Calculated properties

When Ir2LaSi2 (Fmmm, orthorhombic) is calculated with DFT (PBEsol) (remark: doubtful: it relaxed to a cell whose proportions differ from the given one's by over 8%), the theoretical band gap is 0.00 eV. As measured, Ir2LaSi2 (P4/nmm) has a band gap of 0 eV (a metal, no gap). We ran DFT (PBEsol) on Tl substituting for Cd (Tl(Cd)) in a sheet of cadmium bromide (1 in 12) and found that its electron affinity is 5.85 eV. We ran r2SCAN+rVV10 on Li substituting for Ni (Li(Ni)) in gamma-nickel orthosilicate (1 in 8) and found that its net spin moment of the cell is 13.06 μB and its largest spin moment on one atom is 1.638 μB. We ran hybrid DFT (HSE06) on Al3NiMn2 (P4/mmm, tetragonal) (remark: doubtful: it includes the strain energy of another functional's geometry) and found that its formation energy is -0.29 eV per atom. We ran DFT (r2SCAN) on the (1 1 0) Bi4SnSc5 surface (I4/m, tetragonal) (13.2 Å film) and found that its work function is 4.49 eV. We ran DFT (LDA) on a neutral Br interstitial in CsSnFBr2 (P-1) (30-atom cell, from the pure elements) (remark: doubtful: it includes the strain energy of another functional's geometry) and found that its formation energy is 0.09 eV. We ran optPBE-vdW on Mg substituting for Ag (Mg(Ag)) (site 3 of 3) in Cu2Ag5 (I4/mmm, tetragonal) (1 in 25) (remark: doubtful: it includes the strain energy of another functional's geometry) and found that its substitution energy is -0.66 eV. We ran DFT (r2SCAN) on Na substituting for La (Na(La)) (site 1 of 2) in cubic lanthana (Ia-3, cubic) (1 in 16) and found that its net spin moment of the cell is 2 μB and its largest spin moment on one atom is 0.144 μB. When Cd substituting for In (Cd(In)) in InLa3Mg2 (C2/m, monoclinic) (1 in 4) is calculated with hybrid DFT (HSE06), the substitution energy is 0.58 eV. When 4H-AgI (P63mc) is calculated with HSE06+D3, the lattice constant a is 4.563 Å, the lattice constant c is 14.76 Å, the density is 5.859 g/cm³, the mean distance to the nearest neighbour is 2.865 Å and the mean spacing of the layers is 7.381 Å. In the lab, AgI (phase not stated) shows a density of 5.7 g/cm³ (298 K). We ran r2SCAN+SOC on Se substituting for P (Se(P)) (next to 1 B) in GaBPSb (Cm, monoclinic) (1 in 6) and found that its density of states within about 0.4 eV of the Fermi level is 0.170 states/eV per atom. When the (010) surface of TiSi (Cmmm) (6.2 Å film) is calculated with DFT (LDA) (remark: doubtful: it includes the strain energy of another functional's geometry), the surface energy is 1.47 J/m².